When rhombohedral sodium bismuth sulfide (NaBiS<sub>2</sub>) (R-3m) is calculated with r2SCAN, the volume per atom is 23.9 Å^3/atom.
We ran PBEsol on Ca3As2O8 (R-3m) and found that its volume per atom is 12.6 Å^3/atom.
When Si2SeS3 (C2) is calculated with PBE, the volume per atom is 24.2 Å^3/atom.
We ran MACE-MPA-0+D3(BJ) (machine-learned potential) on rhombohedral ScAl<sub>3</sub>O<sub>6</sub> (R3) and found that its volume per atom is 9.3 Å^3/atom.
We ran rigid-ion Morse (force field) on cubic BaSrTiSnO<sub>6</sub> (F-43m) and found that its volume per atom is 13.1 Å^3/atom.
We ran PET-OMAD-S (machine-learned potential) on monoclinic Pd<sub>3</sub>AgCu<sub>2</sub>Sn<sub>2</sub> (Pm) and found that its volume per atom is 15.5 Å^3/atom.
We ran PBEsol on monoclinic Sc<sub>4</sub>PdPtCd<sub>2</sub>Zn<sub>4</sub> (Cm) and found that its volume per atom is 17.3 Å^3/atom.
We ran PBEsol on orthorhombic Cu<sub>2</sub>MnPtS<sub>4</sub> (Fmm2) and found that its volume per atom is 17.3 Å^3/atom.
We ran SevenNet-l3i5 (machine-learned potential) on rhombohedral magnesium tin nitride (MgSnN<sub>2</sub>) (R3m) and found that its volume per atom is 14.5 Å^3/atom.
When cubic Pb<sub>4</sub>Te<sub>3</sub>Se (Pm-3m) is calculated with PET-OMAD-S (machine-learned potential), the volume per atom is 32.3 Å^3/atom.
When monoclinic Pt<sub>2</sub>Ni<sub>3</sub> (C2/m) is calculated with PBE, the volume per atom is 13.0 Å^3/atom.
We ran MACE-MPA-0+D3(BJ) (machine-learned potential) on orthorhombic SnHf<sub>2</sub>O<sub>6</sub> (C222) and found that its volume per atom is 24.4 Å^3/atom.
We ran LDA on In2Ga2ScAlN6 (P1) and found that its volume per atom is 12.6 Å^3/atom.
When tetragonal AgInI<sub>2</sub> (I4/mcm) is calculated with PET-OMAD-S (machine-learned potential), the volume per atom is 31.3 Å^3/atom.
When tetragonal TiSn<sub>3</sub>Si<sub>4</sub>S<sub>16</sub> (I-4m2) is calculated with LDA, the volume per atom is 21.4 Å^3/atom.
When Y3Sc2InN6 (Cm) is calculated with PBE, the volume per atom is 13.5 Å^3/atom.
We ran PBE on trigonal InAlN<sub>2</sub> (P3m1) and found that its volume per atom is 13.3 Å^3/atom.
Measurements on PbSe (Fm-3m) find a volume of 28.71 Å³/atom (diffraction). When orthorhombic lead selenide (PbSe) (Cmcm) is calculated with rev-vdW-DF2, the volume per atom is 28.7 Å^3/atom.
Experimentally, In (I4/mmm) has a volume of 26.02 Å³/atom (diffraction). When In (I4/mmm) is calculated with LDA, the volume per atom is 25.0 Å^3/atom.
We ran MACE-MPA-0 (machine-learned potential) on rhombohedral Ag<sub>4</sub>Al (R-3m) and found that its volume per atom is 17.5 Å^3/atom.
We ran AM05 on HfPtSi2 (Pmn21) and found that its volume per atom is 15.2 Å^3/atom.
Experiment gives SrFCl (P4/nmm) a volume of 19.74 Å³/atom (diffraction). We ran PBEsol on hexagonal SrFCl (P6<sub>3</sub>/mmc) and found that its volume per atom is 20.2 Å^3/atom.
When Al3GaP4 (P-43m) is calculated with GFN1-xTB (tight binding), the volume per atom is 21.7 Å^3/atom.
When tetragonal KMgBi (P4/nmm) is calculated with PET-OMat-S (machine-learned potential), the volume per atom is 34.8 Å^3/atom.